gas-phase dissociation aniline⁺ → C6H6N⁺ (SMILES [NH]c1ccccc1) + H by ωB97M-V//ωB97X-D3(BJ) (remark: not checked against measurements) -> energy change on dissociation at 0 K 4.27 eV
polar orthorhombic (Pca21) Hf0.5Zr0.5O2 with Sr on 3.12% of the cation sites and compensating vacancies on 1.56% of the O sites, (001) film at +2% biaxial strain, one quasi-random Zr16Hf15SrO63 cell by r2SCAN+rVV10 -> average QTAIM atomic charge of Sr 1.60 e, average QTAIM atomic charge of Hf 2.73 e, average QTAIM atomic charge of Zr 2.69 e, average QTAIM atomic charge of O -1.36 e
gas-phase reaction ZnMe(NMe2) → ZnMe + NMe2 by ωB97M(2)//PBE0-D3(BJ) (remark: not checked against measurements) -> bond dissociation enthalpy (BDE) at 298 K 300.2 kJ mol⁻¹
amorphous In-Ga-Zn-O (In:Ga:Zn = 1:2:1), O atom (bonded to 2 In and 1 Ga at 1.90 to 2.25 Å), pristine, quenched model 3 by HSE06 on r2SCAN geometries (remark: such values missed their lab check; a learned potential made the glass) -> oxygen-17 quadrupolar coupling C_Q 5.03 MHz
B1 zirconium(III) nitride by r2SCAN (remark: not checked against measurements; the phonons aren't converged) -> λ 0.843, electron–phonon transport coupling parameter 1.14, logarithmic mean phonon energy, ω_log 29.2 meV [lab value: electron–phonon coupling constant 0.627 (by McMillan's formula from the critical temperature)]
Al₇BN₈ in Cm, monoclinic, germanium incorporated on the aluminum sublattice, atomically ordered alloy, substitution at the 4b Wyckoff site, 4 neighbouring N atoms, average site–N distance 1.88 Å by HSE06 (remark: a lower state may be missing; this method missed its lab check) -> highest stable charge state 1 e
iridium in Fm-3m, cubic, Cu_Ir + C_i defect complex, 108-site supercell, pair separation 2.04 Å, 4 common host neighbors, C coordinated by 5 Ir by r2SCAN -> nearest C–Ir separation 2.02 Å
cubic strontium titanium oxide in Pm-3m, cubic, lanthanum incorporated on the titanium sublattice by r2SCAN with HSE06 band edges (remark: such peaks were too low in GaN; this method missed its lab check on levels) -> PL band maximum ħω_max for radiative capture of a CBM electron in charge state 0 1.29 eV
bilayer WSe₂ (0° twist, sliding from AbA BcB to AbA CaC), ε_biaxial = -4%, registry given bottom first, anions in caps by optB86b-vdW (remark: not checked against measurements) -> cell parameter a (kept at the isolated-layer value, including the applied strain) 3.165 Å, change in the electrostatic potential discontinuity, top-side minus bottom-side vacuum 69.6 mV, out-of-plane 2D switchable polarisation (magnitude of ΔPz/2) 0.308 pC/m, C11 (2D, monolayer) 173.2 N/m, C12 (2D, monolayer) 30.3 N/m
an interstitial O2 molecule in amorphous InGaZnO4 (cooled at 3 K/ps), charge -2, as a peroxide ion, with O bonded to Zn at 1.95 Å, Zn at 2.25 Å, In at 2.44 Å, and O bonded to In at 2.21 Å, In at 2.34 Å, Zn at 2.38 Å by r2SCAN (remark: a learned potential made the glass) -> d_O–O 1.504 Å, harmonic frequency of the defect's highest localized mode with the host clamped 829 1/cm, mean QTAIM charge of those O atoms -0.71 e
perovskite-type CaTiO₃, Pm phase, (001) thin film with -3% in-plane biaxial strain, axes apc ≤ bpc by LDA (remark: not checked against measurements) -> average polar displacement of Ti along a 0.001 Å, mean polar off-centring of titanium along the b axis 0.000 Å, mean Ti polar displacement along the c axis 0.108 Å
solid ScF₃ in Pm-3m, etch reaction ScF3(s) + 2 CH4(g) → ScF(CH3)2(g) + 2 HF(g) by HSE06-D3(BJ)//r2SCAN+rVV10 (remark: only r2SCAN+rVV10 has a lab check's verdict) -> overall reaction energy per atom removed 8.83 eV
gaseous Mo(MeCp)(CO)2⁻, singlet, anion of: dicarbonyl(methylcyclopentadienyl)molybdenum by ωB97M-V//ωB97X-D3(BJ) -> E(triplet) − E(singlet) 0.21 eV
gaseous LuH, name: lutetium monohydride by binary-encounter-Bethe (BEB) theory on Hartree-Fock orbitals with an ωB97M-V threshold (remark: not checked against measurements; Hartree-Fock's electronic state may differ from DFT's) -> 8 eV total electron ionisation (EI) cross-section 0.544 Å², 10 eV total electron ionisation (EI) cross-section 1.41 Å², 12 eV total electron ionisation (EI) cross-section 2.29 Å², 15 eV total electron ionisation (EI) cross-section 3.44 Å², 20 eV total electron ionisation (EI) cross-section 4.66 Å², 30 eV total electron ionisation (EI) cross-section 5.73 Å²
gas-phase dissociative electron attachment e⁻ + SnMe3(CH2SiMe3) → SnMe2(CH2SiMe3)⁻ + CH3 by PBE0-D3(BJ)//ωB97X-D3(BJ) (remark: not checked against measurements) -> reaction threshold energy from thermochemistry at 0 K 1.22 eV
elemental ruthenium in P6₃/mmc, hexagonal, foreign In atom on the (0001) crystal face, unreconstructed vicinal (01-19) surface, close-packed A-type step (square microfacet), alternating A and B steps, average terrace width 10.5 Å, one In per 8.1 Å of step length by RPBE on rescaled PBEsol geometries (remark: not checked against measurements) -> E_terrace − E_step (total energies at the most stable site of each kind, positive if the step is preferred) 0.26 eV, change in step formation energy per unit length when In moves from a terrace site to a step site -32 meV/Å, log₁₀(θ_step/θ_terrace) for the most favorable step and terrace sites in the dilute Boltzmann limit at 25 °C 4.4, log₁₀(θ_step/θ_terrace) for the most favorable step and terrace sites in the dilute Boltzmann limit at 200 °C 2.8, log₁₀(θ_step/θ_terrace) for the most favorable step and terrace sites in the dilute Boltzmann limit at 400 °C 2.0
amorphous Ga-Zn-O with Ga:Zn = 1:1, Ga atom (neighbours O at 1.87, 1.92, 1.99 and 2.21 Å; nearest metal Ga at 2.89 Å; 1.8 Å from the defect) with the most spin in its sphere at an O vacancy (charge +1; the missing O was bonded to 2 Ga and 1 Zn; nearest metals Ga at 1.8 Å, Zn at 2.0 Å, Ga at 2.7 Å, Ga at 3.5 Å and Ga at 3.6 Å) by r2SCAN (remark: a learned potential made the glass; this form is never the stable one in HSE06) -> s-like net spin within the atom's PAW radius 0.138 electrons, p spin population ρp inside the atom's PAW sphere 0.117 electrons, d-projected spin population within the atomic PAW sphere 0.002 electrons
amorphous In-Ga-Zn oxide (In:Ga:Zn = 1:1:2), O atom (neighbours Zn at 1.95 Å (which has 5 O), Zn at 1.98 Å (4 O), In at 2.13 Å (4 O), Zn at 2.13 Å (4 O); 3.34 Å from the defect) at an O vacancy (charge +1; the missing O was bonded to 2 In and 2 Zn; nearest metals Zn at 1.9 Å, In at 2.0 Å, In at 2.5 Å, Zn at 3.0 Å and Ga at 3.4 Å) by r2SCAN (remark: not checked against measurements; a learned potential made the glass; this form is never the stable one in HSE06) -> ¹⁷O Fermi contact term -47.3 MHz, oxygen-17 principal hyperfine parameter A of smallest magnitude -34.5 MHz, ¹⁷O HFC tensor principal value of intermediate magnitude -34.6 MHz, principal ¹⁷O hyperfine coupling constant of largest magnitude -72.6 MHz
gas-phase dissociative ionization e⁻ + Sc(vinyl)Cl2 → ScCl2⁺ + C2H3 + 2 e⁻ by PBE0-D3(BJ)//ωB97X-D3(BJ) (remark: not checked against measurements) -> reaction threshold energy from thermochemistry at 0 K 10.54 eV
MoO₂(C₂H₅)Br* + H* → MoO₂Br* + C₂H₆* step on the (110) surface of Mo by r2SCAN+rVV10//rev-vdW-DF2 (remark: the same calculation in rev-vdW-DF2 missed its lab check; the saddle is only one stage's, and another may be higher; DFT didn't follow the whole path) -> activation barrier from reactants adsorbed at infinite separation 1.53 eV
tetragonal (P42/nmc) Hf₀.₅Zr₀.₅O₂ co-doped with 3.12 at.% Y and 3.12 at.% Ta (cation basis), zero pressure, one Hf₁₅Zr₁₅YTaO₆₄ SQS by r2SCAN+rVV10 (remark: not checked against measurements) -> VRH bulk modulus 190 GPa, shear modulus G (VRH) 53 GPa
In_B next to an adsorbed H atom in freestanding single-layer h-BN by HSE06 (remark: depends on the cell's size; not checked against measurements) -> formation energy when neutral (from solid In, H2 gas and α-B) 5.56 eV
H at the Σ11 STGB (boundary plane (113), tilt axis [1-10]) in fcc Cu, 1.18 solutes per nm² of boundary by PBEsol (remark: the same calculation in r2SCAN missed its lab check) -> impurity segregation energy at its preferred segregation site, relative to its preferred site in bulk copper (negative if bound) -0.10 eV
CuAl2 in I4/mcm, interstitial P, most stable site, P next to 4 Al by r2SCAN -> nearest P–Al separation 2.29 Å, shortest distance from P to any Al site of the undistorted host lattice 1.81 Å
[Sn(H₂O)₅]²⁺ + C₂H₇NO ⇌ [Sn(C₂H₈NO)(OH)(H₂O)₃]²⁺ + H₂O in water, ligand, in any protonation state: ethanolamine by DLPNO-CCSD(T)/CBS//B3LYP-D4 plus ωB97M-V/SMD solvation with no outer waters (remark: the same calculation in ωB97M-V/SMD missed its lab check; the method's mean absolute error on like measurements is 9.5 log units) -> log₁₀ K_bind (25 °C) 8.6
wurtzite GaN with Mg on 12.5% of the cation sites and Si on 12.5% of the cation sites, stress-free, one quasi-random Ga36Mg6Si6N48 cell, single domain by HSE06 (remark: the same calculation in r2SCAN+rVV10 missed its lab check) -> piezoelectric charge constant d33 3.1 pm/V, piezoelectric charge constant d31 -1.5 pm/V, piezoelectric charge constant d15 -3.0 pm/V, clamped-film piezoelectric coefficient d33,f along c 2.32 pm/V
NaCl-type ZnO with Cd substituting 8.33% of the cations, zero pressure, one Zn₄₄Cd₄O₄₈ SQS by LDA (remark: not checked against measurements) -> lattice parameter a 4.253 Å
CH₃CHCH + H⁺ + 2e⁻ channel in the electron ionization of gas-phase C₃H₆, parent molecule: propene by r2SCAN-D4//ωB97X-D3(BJ) -> reaction threshold energy from thermochemistry at 0 K 18.12 eV
amorphous Ga-Zn-O with Ga:Zn = 1:2, Zn atom (bonded to 4 O; 3.95 Å from the defect) at an O vacancy holding two H (charge 0; as two H on metals; the missing O was bonded to 1 Ga and 3 Zn; nearest metals Zn at 1.6 Å, Ga at 1.9 Å, Zn at 1.9 Å, Zn at 3.0 Å and Zn at 3.2 Å) by LAK on r2SCAN geometries (remark: such values missed their lab check; a learned potential made the glass) -> ⁶⁷Zn quadrupole coupling C_Q (eQV_zz/h) 23.9 MHz
clean Si(001)-2×1, with one P atom just under the site, reaction AsH3(g) → AsH2* + H* (dissociative adsorption) at the two atoms of one dimer (bare Si and bare Si), 2.36 nm² cell by HSE06-D3(BJ)//r2SCAN+rVV10 (remark: not checked against measurements; its electronic state is in doubt; the adsorbed state is at another site) -> adsorption energy before reaction (negative if bound) -1.20 eV
TiCl₃* → TiCl₂* + Cl* on the Al-terminated Al₃Ti(110) surface by rev-vdW-DF2 -> Ti–Cl distance in the transition state, breaking bond 3.31 Å, abs(ν_imag) at the TS, rigid slab 66 1/cm, net atomic Bader charges summed over the adsorbate in the transition state -1.30 e, ZPE(TS) − ZPE(reactant state) -0.01 eV
Σ65 (970)[001] symmetric tilt grain boundary in bcc W by RPBE (remark: not checked against measurements) -> ideal work of separation 4.79 J m-2